Simulation summary

[r²SCAN+rVV10] BiCe2Rb3Se6 [#12]: EFG Vzz (Bi) = -6.84 ×10²¹ V/m², EFG asymmetry (Bi) = 0.02, absolute value of eQV_zz/h at the bismuth nucleus = 69.8 MHz, highest zero-field quadrupole resonance frequency of the Bi nuclei = 11.6 MHz
[r²SCAN+rVV10 shifted to the HSE06 gap] C16H13IN2S [P-1]: long-wavelength index of refraction = 1.89, electronic contribution to the dielectric constant = 3.58, refractive index at 589 nm = 1.96, zero-frequency electronic birefringence Δn(0) = 0.423, Δn at 589 nm = 0.494, Abbe no. = 16
[r²SCAN+rVV10] GeTe4Zr4 [#12]: distance between the nearest zirconium and germanium atoms = 2.59 Å, distance between the nearest zirconium and tellurium atoms = 2.91 Å
[DFT (r2SCAN)] AgCu3 [#74]: Cu 3d orbital occupancy per atom = 9.8, centroid of the occupied Cu 3d PDOS (EF = 0) = -2.81 eV, Ag 4d orbital occupancy per atom = 9.8, centroid of the occupied Ag 4d PDOS (EF = 0) = -5.30 eV
[r²SCAN+rVV10] C14H20Br3IN2 [C2/c]: energy separation ΔE to the next valence band = 0.00 eV
[DFT (r2SCAN)] Ti4Al2CN [P-3m1]: B0 = 155 GPa; vs measured: Ti2AlC0.5N0.5 (alloy, P63/mmc): bulk modulus = 152 GPa (300 K, resonant ultrasound spectroscopy)
[hybrid DFT (HSE06)] AuIBr [P-1]: calculated bandgap = 0.00 eV
[DFT (r2SCAN)] CFe2Si2Th2 [#12]: V/N = 17.3 A^3/atom
[r²SCAN+rVV10 shifted to the HSE06 gap] CdLiNaTe2 [#156]: long-wavelength index of refraction = 2.47, electronic contribution to the dielectric constant = 6.09, refractive index at 589 nm = 2.74, zero-frequency electronic birefringence Δn(0) = 0.041, Δn at 589 nm = 0.056, direct absorption edge (α = 1 μm⁻¹) = 1.94 eV
[r²SCAN+rVV10] C30H32N2 [#2]: V/N = 8.9 A^3/atom
[r²SCAN+rVV10] AgRbTe3U [#63]: energy above the convex hull = 0.0 meV/atom, atomization energy per atom = 3.87 eV per atom, crystal density = 6.65 g/cc, SOC-corrected formation energy = -0.951 eV per atom
[r²SCAN+U+rVV10] Br7Cs3V [#127]: distance between the nearest vanadium and bromine atoms = 2.47 Å, distance between the nearest cesium and bromine atoms = 3.58 Å
[r²SCAN+rVV10] Na2Ga3Sb3 [Pnma]: mean net atomic charge of Na from Bader analysis = 0.84 e, mean net atomic charge of Ga from Bader analysis = 0.16 e, mean net atomic charge of Sb from Bader analysis = -0.72 e
[DFT (r2SCAN)] La2Pd3Sn4Ti [#115]: density of states at the Fermi level with spin-orbit coupling = 0.42 per eV per atom
[DFT (r2SCAN)] Al3CuPd2 [#164]: EFG Vzz (Pd) = 0.28 ×10²¹ V/m², EFG asymmetry (Pd) = 0.00, absolute value of eQV_zz/h at the palladium nucleus = 4.52 MHz, highest zero-field quadrupole resonance frequency of the Pd nuclei = 1.36 MHz, EFG Vzz (Cu) = -0.37 ×10²¹ V/m², EFG asymmetry (Cu) = 0.00
[DFT (r2SCAN)] HgNa2O8S2 [#15]: conduction-band effective mass 3° off the bc-plane normal = 0.49 m_0, conduction-band effective mass along b = 0.82 m_0, me* at 3° from c = 0.97 m_0
[DFT (r2SCAN)] PV [#62]: CIE 1976 lightness = 74, CIELAB a* (+ red, − green) = 3, b* (CIELAB color) = 7, C*ab = 7
[DFT (r2SCAN)] In3LaRhZn [#51]: Zn 3d orbital occupancy per atom = 10, centroid of the occupied Zn 3d PDOS (EF = 0) = -7.19 eV, In 5s orbital occupancy per atom = 1.1, centroid of the occupied In 5s PDOS (EF = 0) = -5.69 eV, In 5p orbital occupancy per atom = 2.2, centroid of the occupied In 5p PDOS (EF = 0) = -2.76 eV
[r²SCAN+rVV10] LaYBi [I4/mmm]: site-projected magnetic moment of La = 0.15 Bohr magnetons, site-projected magnetic moment of Y = 0.12 Bohr magnetons
[r²SCAN+U] BaO8P2V [#2]: mean net atomic charge of Ba from Bader analysis = 1.71 e, mean net atomic charge of V from Bader analysis = 2.34 e, mean net atomic charge of P from Bader analysis = 3.88 e, mean net atomic charge of O from Bader analysis = -1.48 e
[DFT (r2SCAN)] NNbTiZr2 [#123]: ε′(633 nm) = -0.90, ε2 at 633 nm = 21
[DFT (r2SCAN)] Fe2Ge [P-62m]: crystal density = 8.17 g/cc
[r²SCAN shifted to the HSE06 gap] Ba2BiIrO6 [P-1]: calculated blueshift of the absorption onset from the bandgap = 0.08 eV, direct absorption edge (α = 10 μm⁻¹) = 1.31 eV, direct-transition absorption coefficient α(589 nm) = 17 per μm, ideal PCE at 0.5 μm absorber thickness (direct transitions only) = 30.2 %
[r²SCAN+rVV10] AgAsKRb [#11]: mean net atomic charge of Rb from Bader analysis = 0.72 e, mean net atomic charge of K from Bader analysis = 0.75 e, mean net atomic charge of Ag from Bader analysis = -0.25 e, mean net atomic charge of As from Bader analysis = -1.22 e